Calculated properties

Compound  Symmetry  Case  measured  Method  Remark  Result
Ti8Si7Ge  P2/m  -2.4% uniaxial strain along [100]  -  GGA-PBE  doubtful  energy relative to the unstrained cell 2.270 meV/atom
CsCl-type HfCo  -  at 12 GPa  -  DFT-LDA  not the ground state; doubtful  magnetic moment 0.00 μB/atom
ScBiO3  Cc, no. 9  -3.6% biaxial strain in the (100) plane  -  r²SCAN  -  computed smallest direct gap 3.009 eV
Fe2RhNi  P4/mmm, no. 123  -1.5% uniaxial strain along [001]  -  GGA-PBE  -  lattice constant a 3.037 Å; lattice constant c 10.84 Å; density 9.081 g/cm³; mean distance to the nearest neighbour 2.521 Å; shortest distance from Fe to its first shell of neighbours 2.472 Å; longest distance from Fe to its first shell of neighbours 2.604 Å
SiO2  C2/c  -  volume 17.22 Å³/atom (diffraction)  MACE-MPA-0 (machine-learned potential)  -  volume 15.8 Å³/atom
TaVO4  Cmmm, no. 65  spins ferromagnetic  -  revPBE  -  computed band gap 0.00 eV
L10 FeNi  -  +1% biaxial strain in the (001) plane  -  EAM (force field)  -  energy relative to the unstrained cell 0.982 meV/atom; mean in-plane stress, positive in tension 1.452 GPa
ordered Ta0.75Nb0.25N  C2, no. 5  -  -  GGA-PBEsol  -  hole mass (harmonic mean over directions) 0.168 m_e
CuAl2-type CrSb2  I4/mcm  spins ferromagnetic  CrSb2 (orthorhombic marcasite, Pnnm): ordered moment 1.9 μB (for Cr, neutron diffraction)  MS2  -  density of states within about 0.4 eV of the Fermi level 0.658 states/eV per atom; spin polarisation near the Fermi level 11.13 %; largest spin moment on one atom 2.877 μB
CsTlIBr  P4/mmm, no. 123  -  -  GGA-PBE  without LO-TO splitting  highest zone-center phonon 89 cm-1
ordered WS1.2Se0.8  Cm, no. 8  -2.4% biaxial strain in the (001) plane, other dimensions held  -  r²SCAN+D3(BJ)  -  mean distance to the nearest neighbour 2.424 Å; shortest distance from W to its first shell of neighbours 2.390 Å; longest distance from W to its first shell of neighbours 2.531 Å
WTiO4  Cmmm, no. 65  -  -  r²SCAN  -  density of states within about 0.2 eV of the Fermi level 0.591 states/eV per atom